First-principles data

When CSnTi₂ MAX phase (No. 194) ((0001) plane strained biaxially by +1.6%) is calculated with DFT (r2SCAN), the electronic density of states near the Fermi level (within about 0.2 eV) is 0.445 states/eV per atom, the strain energy E_s is 7.564 meV per atom and the mean in-plane stress (negative in compression) is 4.972 GPa. We ran DFT (r2SCAN) on CGePbSn (No. 156) and found that its electronic density of states near the Fermi level (within about 0.2 eV) is 0.293 states/eV per atom. We ran DFT (PBE) on Cr3Fe3Sn2 (P-6m2) (+1% uniaxial strain along [0001]) and found that its electronic density of states near the Fermi level (within about 0.2 eV) is 0.690 states/eV per atom, its spin polarization ratio near the Fermi energy is 21.01 %, its maximum site-projected spin moment is 2.235 μ_B, its strain energy E_s is 1.003 meV per atom and its uniaxial stress (+ tensile, − compressive) is 2.365 GPa. When CoGeW (No. 189) ((10-10) plane strained biaxially by -2%) is calculated with DFT (PBEsol), the electronic density of states near the Fermi level (within about 0.2 eV) is 1.226 states/eV per atom, the maximum site-projected spin moment is 0.000 μ_B and the mean in-plane stress (negative in compression) is -6.657 GPa. When ClHg₂P (No. 160) is calculated with DFT (PBE), the electronic density of states near the Fermi level (within about 0.2 eV) is 0.153 states/eV per atom. We ran DFT (PBE) on L12 FeNi₃ (No. 221) and found that its electronic density of states near the Fermi level (within about 0.2 eV) is 0.733 states/eV per atom, its spin polarization ratio near the Fermi energy is -57.77 % and its maximum site-projected spin moment is 2.864 μ_B. In the lab, FeNi3 (Pm-3m) shows an ordered moment of 2.99 μB (Cu3Au type, for Fe, ordered state). We ran DFT (LDA) on rutile WO2 (P42/mnm) and found that its electronic density of states near the Fermi level (within about 0.2 eV) is 0.246 states/eV per atom. We ran DFT (PBE) on Ge₃PdPt₃Si (No. 6) and found that its electronic density of states near the Fermi level (within about 0.2 eV) is 0.255 states/eV per atom. When PbCuOS (Pmmm) is calculated with DFT (LDA), the electronic density of states near the Fermi level (within about 0.2 eV) is 0.383 states/eV per atom and the average v_F is 4.878 10⁵ m/s. When LiS₃Ta (No. 38) is calculated with DFT (LDA), the electronic density of states near the Fermi level (within about 0.2 eV) is 0.019 states/eV per atom. When AlB₂GaP₄ (No. 25) is calculated with DFT (r2SCAN), the electronic density of states near the Fermi level (within about 0.2 eV) is 0.274 states/eV per atom. When Pt4GeV (P-6m2) is calculated with DFT (PBEsol), the electronic density of states near the Fermi level (within about 0.2 eV) is 0.901 states/eV per atom, the spin polarization ratio near the Fermi energy is 33.73 % and the maximum site-projected spin moment is 1.011 μ_B. We ran DFT (LDA) on MgSc (No. 221) (at the lattice parameters of CeMg) and found that its electronic density of states near the Fermi level (within about 0.2 eV) is 1.449 states/eV per atom and its average v_F is 2.982 10⁵ m/s. We ran WC on NbSi (No. 65) and found that its electronic density of states near the Fermi level (within about 0.2 eV) is 0.524 states/eV per atom and its average v_F is 7.044 10⁵ m/s. We ran DFT (r2SCAN) on fcc magnesium metal and found that its electronic density of states near the Fermi level (within about 0.2 eV) is 0.426 states/eV per atom, its average v_F is 11.79 10⁵ m/s, its shear modulus (VRH average) is 16.41 GPa, its Hill-averaged Young's modulus is 43.26 GPa, its elastic constant C11 is 48.28 GPa and its elastic constant C12 is 35.22 GPa. In experiments on Mg (P63/mmc), the Young's modulus is 44.8 GPa (cast). In experiments on Mg (hcp, P63/mmc), the shear modulus is 17 GPa. When Mn2GaAlPb2 (P4mm) is calculated with DFT (r2SCAN), the electronic density of states near the Fermi level (within about 0.2 eV) is 0.416 states/eV per atom, the spin polarization ratio near the Fermi energy is -31.56 % and the maximum site-projected spin moment is 3.722 μ_B. We ran GFN1-xTB (tight binding) on GeSi (No. 194) and found that its electronic density of states near the Fermi level (within about 0.2 eV) is 0.494 states/eV per atom, its average v_F is 6.309 10⁵ m/s and its total energy with respect to the P63mc structure is 363.7 meV per atom. When a two-dimensional crystal of MoPtSe₄ is calculated with DFT (r2SCAN), the electronic density of states near the Fermi level (within about 0.2 eV) is 0.760 states/eV per atom. We ran DFT (PBE) on gamma-molybdenum monocarbide (at 6 GPa) and found that its electronic density of states near the Fermi level (within about 0.2 eV) is 0.212 states/eV per atom, its average v_F is 5.604 10⁵ m/s, its Drude plasma energy ħω_p averaged over directions is 4.235 eV, its basal-plane Drude plasma energy ħω_p is 4.391 eV, its Drude plasma energy ħω_p along the c axis is 3.903 eV and its orientationally averaged ρλ figure of merit is 16.34 10⁻¹⁶ Ω m². When AlCu (P-1) is calculated with DFT (PBEsol), the electronic density of states near the Fermi level (within about 0.2 eV) is 0.223 states/eV per atom. When Nb2CN (R-3m) (+2% biaxial strain in the (10-10) plane) is calculated with AM05, the electronic density of states near the Fermi level (within about 0.2 eV) is 0.317 states/eV per atom, the average v_F is 7.077 10⁵ m/s, the strain energy E_s is 15.48 meV per atom and the mean in-plane stress (negative in compression) is 11.09 GPa. When HgPb (No. 166) is calculated with DFT (LDA), the electronic density of states near the Fermi level (within about 0.2 eV) is 0.418 states/eV per atom and the average v_F is 11.48 10⁵ m/s. We ran DFT (PBE) on TiN (titanium mononitride) (at the lattice parameters of ZrN) and found that its electronic density of states near the Fermi level (within about 0.2 eV) is 0.570 states/eV per atom and its average v_F is 5.584 10⁵ m/s. We ran DFT (PBEsol) on WC-type tungsten mononitride and found that its electronic density of states near the Fermi level (within about 0.2 eV) is 0.494 states/eV per atom and its average v_F is 7.261 10⁵ m/s. When PbSiAs2 (P3m1) is calculated with PBE+D3(BJ), the electronic density of states near the Fermi level (within about 0.2 eV) is 0.130 states/eV per atom. We ran DFT (PBEsol) on stannite-type CFTSe (remark: not the ground state) and found that its electronic density of states near the Fermi level (within about 0.2 eV) is 0.448 states/eV per atom, its spin polarization ratio near the Fermi energy is -43.43 % and its maximum site-projected spin moment is 2.888 μ_B. When Co₃Pd₂ (No. 139) is calculated with DFT (PBE) (remark: doubtful), the electronic density of states near the Fermi level (within about 0.2 eV) is 1.159 states/eV per atom. We ran r2SCAN+rVV10 on C₂ScV (No. 166) ((0001) biaxial strain, ε_∥ = +1.5%, ε_⊥ = 0) and found that its electronic density of states near the Fermi level (within about 0.2 eV) is 0.199 states/eV per atom and its average v_F is 4.364 10⁵ m/s. We ran DFT (PBEsol) on Li2F (P-3m1) (on the lattice of Ag2F) and found that its electronic density of states near the Fermi level (within about 0.2 eV) is 0.147 states/eV per atom. When AlB2-type ZrB2 (P6/mmm) is calculated with DFT (PBEsol), the electronic density of states near the Fermi level (within about 0.2 eV) is 0.104 states/eV per atom, the shear modulus (VRH average) is 243.0 GPa, the Hill-averaged Young's modulus is 550.9 GPa, the elastic constant C11 is 586.7 GPa, the elastic constant C12 is 57.24 GPa and the elastic constant C13 is 129.3 GPa. Experimentally, it has a shear modulus of 225 GPa (298 K, common value for TiB2, ZrB2 and HfB2), a Young's modulus of 450 GPa (ceramic), a C11 of 567.8 GPa (single crystal, 300 K), a C12 of 56.9 GPa (single crystal, 300 K) and a C13 of 121 GPa (hexagonal). When NbO₄V (No. 119) ((001) biaxial strain, ε_∥ = +1%, ε_⊥ = 0) is calculated with DFT (PBEsol), the electronic density of states near the Fermi level (within about 0.2 eV) is 0.614 states/eV per atom, the spin polarization ratio near the Fermi energy is 90.52 %, the maximum site-projected spin moment is 1.663 μ_B, the strain energy E_s is 3.406 meV per atom and the mean in-plane stress (negative in compression) is 4.832 GPa. We ran DFT (PBEsol) on AlPt (No. 198) (at the lattice parameters of MgPt) and found that its electronic density of states near the Fermi level (within about 0.2 eV) is 0.211 states/eV per atom.